Calculated properties

With HSE06+D3, we obtain for monoclinic RuO4 (No. 15) a computed lowest direct band-gap energy E_dir of 3.927 eV.
Calculations on cubic Cu5La (No. 216) with r2SCAN+SOC yield a N(E) within ~0.2 eV of EF of 0.488 states/eV per atom.
Calculations on tetragonal PbIn2F4 (No. 139) with DFT (LDA) yield a hole eff. mass (directional harmonic avg.) of 1.787 m0, a median optical transition energy E_med of 4.074 eV, a Voigt–Reuss–Hill shear modulus of 17.45 GPa, a Hill-averaged Young's modulus of 45.47 GPa and a single-crystal elastic constant C11 of 62.14 GPa.
Calculations on tetragonal PdCo4 (No. 139) ((100) plane strained biaxially by -1.5%) with MEAM (force field) yield a volume per atom of 11.6 Å³ per atom.
Calculations on Mn3Fe3PdNi (Cmcm) with MS-PBEl (remark: doubtful: it includes the strain energy of another functional's geometry) yield a total-energy difference E − E(ordered C2/m) of -15.56 meV/atom.
With vdW-DF2, we obtain for monoclinic Zn2SrRb2S4 (No. 12) an electron effective mass m* of 0.26 m0.
With SOGGA11, we obtain for orthorhombic Al5PtCoTa (No. 25) a lowest ω_opt(Γ) (< 0 if imaginary) of 73.50 1/cm.
Calculations on tetragonal Sn4Cu5 (No. 139) with SG4 yield a N(E) within ~0.2 eV of EF of 0.391 states/eV per atom.
Calculations on In3Al4As4Sb3 (R3m) with DFT (PBEsol) yield an enthalpy of formation of -0.19 eV/atom.
With hybrid DFT (HSE06), we obtain for orthorhombic CuCoPt4Ru2 (No. 21) (remark: doubtful) a volume per atom of 14.4 Å³ per atom.
Calculations on cubic Zr6Hf2ON (No. 225) with DFT (LDA) yield a computed Eg of 0.00 eV.
With DFT (PBEsol), we obtain for tetragonal CuGdMg2 (No. 139) a crystallographic density Dx of 5.571 g/cm³, a mean NN distance of 2.966 Å, an a of 4.832 Å, a cell parameter along the c axis of 6.878 Å and a mean Cu-site bond distance (CN = 8) of 2.966 Å.
With DFT (r2SCAN), we obtain for orthorhombic SnCdO2 (No. 25) an electron effective mass m* of 0.27 m0.
Calculations on cubic HCl (No. 225) (under 1.5 GPa) with PET-OMAD-S (machine-learned potential) (remark: doubtful: it includes the strain energy of another functional's geometry) yield an enthalpy difference with respect to the Pnma structure of 1037 meV/atom.
With PET-OMat-S (machine-learned potential), we obtain for tetragonal ordered Hf0.8Zr0.2Co (No. 123) an enthalpy of formation of -0.38 eV/atom.
With hybrid DFT (HSE06), we obtain for chalcopyrite ZnSiP2 (No. 122) ((001) biaxial strain, ε∥ = +1.6%, ε⊥ = 0) a computed lowest direct band-gap energy E_dir of 1.973 eV, a hole eff. mass (directional harmonic avg.) of 0.291 m0, an elastic strain energy of 6.095 meV/atom and an average in-plane stress (σxx + σyy)/2 (tensile > 0) of 3.088 GPa. As measured, unstrained ZnSiP2 (I-42d) has a smallest direct gap of 2.96 eV (298 K) and a hole mass of 0.4 m_e.
With PBEsol+SOC, we obtain for V2Al5Fe (P-4m2) (remark: not the ground state) a computed Eg of 0.00 eV.
Calculations on cubic PtNiCoTa (No. 216) with DFT (PBEsol) yield an enthalpy of formation of -0.30 eV/atom.
With hybrid DFT (HSE06), we obtain for cubic TaLi3O4 (No. 217) a computed lowest direct band-gap energy E_dir of 6.139 eV, a Voigt–Reuss–Hill shear modulus of 66.84 GPa, a Hill-averaged Young's modulus of 165.6 GPa, a single-crystal elastic constant C11 of 160.8 GPa, a single-crystal elastic constant C12 of 78.25 GPa and a single-crystal elastic constant C44 of 92.36 GPa. Experiment gives TaLi3O4 (alloy, Fm-3m) a smallest direct gap of 4.95 eV (diffuse reflectance).
With hybrid DFT (HSE06), we obtain for tetragonal CrCuBaAs2 (No. 119) (FM configuration) a N(E) within ~0.4 eV of EF of 0.276 states/eV per atom, a degree of spin polarisation around EF of 97.82 % and a maximum spin magnetic moment on a single atom of 3.361 Bohr magnetons.
Calculations on PbSnZn2Se4 (R3m) with SG4 (remark: doubtful: it includes the strain energy of another functional's geometry) yield an enthalpy of formation of -0.41 eV/atom.
With r2SCAN+D3(BJ), we obtain for AlBN2 (P21/m) a volume per atom of 11.0 Å³ per atom.
With vdW-DF3-opt2, we obtain for monoclinic ordered Al0.75Ga0.25O (No. 5) ((001) plane strained biaxially by +2%) a hole eff. mass (directional harmonic avg.) of 1.315 m0.
With DFT (r2SCAN), we obtain for L12 Fe3Ge (remark: doubtful) a volume per atom of 12.4 Å³ per atom. When Fe3Ge (P63/mmc) is measured, the volume is 12.21 Å³/atom (diffraction).